formula	space group	case	measured	method	remark	result
Cs2AgAuCl5F	Fmm2	-	-	r2SCAN meta-GGA	-	volume 28.2 Å³/atom
MgCdHg2Te4	Pmm2	-	-	PET-OMAD-S (machine-learned potential)	-	bulk modulus 37 GPa
BeCu2PbSe4	Fmm2	-	-	HSE06 hybrid DFT	-	calculated band gap 0.00 eV
NpCl3	P6_3/m	+1.5% uniaxial strain along [0001]	-	r2SCAN meta-GGA	-	onset of strong absorption (10 per μm) 3.951 eV; reflectance at 589 nm 12.13 %; refractive index at 589 nm 2.068; extinction coefficient at 589 nm 0.021; refractive index at 193 nm 2.525; extinction coefficient at 193 nm 0.445
FeSbO4	I4_1md	spins ferromagnetic	-	DFT-LDA	doubtful: it includes the strain energy of another functional's geometry	formation energy -1.60 eV/atom
MnFe3	P4/mmm	-	-	MEAM (force field)	-	energy relative to the Fm-3m order 3.395 meV/atom
MoInF6	Fm-3m	-	-	r2SCAN meta-GGA	-	net magnetic moment 0.38 μB/atom
LaAu4Al3	P4/mmm	-	-	r²SCAN+rVV10	doubtful: it includes the strain energy of another functional's geometry	formation energy -0.58 eV/atom
Au5NiSb	P4/mmm	-	-	r2SCAN meta-GGA	doubtful	transverse speed of sound in a polycrystal 1.216 km/s; elastic Debye temperature 154.7 K
CO2	P4_2/mnm	-	-	DFT-LDA	-	mean electron effective mass 0.87 m_e
delafossite CuAlO2	R-3m	-1% uniaxial strain along [0001]	unstrained CuAlO2 (delafossite 3R, R-3m): hole mass = 0.6 m_e (single crystal, in the basal plane, 300 K, ARPES)	DFT (PBEsol)	doubtful	hole mass (harmonic mean over directions) 2.462 m_e
NaHf2Cl6	P-31m	-	-	HSE06 hybrid DFT	-	calculated band gap 0.00 eV
RhCo4Ga5	P4/mmm	-	-	r2SCAN meta-GGA	doubtful; without LO-TO splitting	highest zone-center phonon frequency 260 cm-1
Ba2CuFeO3S	P4/nmm	-3.6% biaxial strain in the (100) plane, other dimensions held	-	PBEsol+DMFT	-	calculated band gap 1.97 eV
corundum-type Ga2O3	-	+6.75% shear strain between [11-20] and [1-100]	-	DFT (PBEsol)	-	median energy of the optical transitions 9.355 eV; energy relative to the unstrained cell 14.30 meV/atom; shear stress 6.917 GPa
NiAgPd3Al	P-6m2	-	-	PET-OMat-S (machine-learned potential)	-	shear modulus (Hill average) 22.31 GPa; Young's modulus (Hill average) 63.73 GPa; elastic constant C11 230.5 GPa; elastic constant C12 140.0 GPa; elastic constant C13 80.05 GPa; elastic constant C33 277.1 GPa
Ir2Sn	Pnma	-	-	N12	-	density of states within about 0.4 eV of the Fermi level 0.573 states/eV per atom
Mg2CdZnO4	Pm	+1.6% uniaxial strain along [100], other dimensions held	-	DFT (PBEsol)	-	static dielectric constant 8.2
MgLa2CoO6	R-3	+0.8% uniaxial strain along [0001]	-	r2SCAN meta-GGA	-	density of states within about 0.2 eV of the Fermi level 0.566 states/eV per atom; spin polarisation near the Fermi level -100 %; largest spin moment on one atom 0.747 μB
Hf3CoBi	P2_1/m	-	-	r2SCAN meta-GGA	-	mean distance from the Hf site to its first shell of neighbours 2.924 Å
CuAgAs2N4	I-4	-	-	MACE-MPA-0 (machine-learned potential)	-	bulk modulus 110 GPa
In7PBi4Sb2	R3m	-	-	DFT (PBEsol)	-	formation energy 0.02 eV/atom
EuCu2Ga2	P4/nmm	-	-	MACE-MPA-0 (machine-learned potential)	-	formation energy -0.35 eV/atom
CaOF	C2/m	-	-	HSEsol+SOC	-	calculated smallest direct gap 6.420 eV; shear modulus (Hill average) 47.24 GPa; Young's modulus (Hill average) 121.9 GPa; Poisson's ratio (Hill average) 0.290; longitudinal speed of sound in a polycrystal 7.000 km/s; transverse speed of sound in a polycrystal 3.803 km/s